Calculated properties

1. rhombohedral barium manganese oxide (Ba₃Mn₂O₈) (#166): r²SCAN+U volume 15.6 Å³ per atom [measured: volume 15.53 Å³/atom (295 K, diffraction)]
2. Ac3SiTe2 (Fddd): r²SCAN+rVV10 volume 36.6 Å³ per atom
3. orthorhombic AlCuSeS (#24): r²SCAN volume 19.9 Å³ per atom
4. Hf2N (Pnnm): r²SCAN volume 15.3 Å³ per atom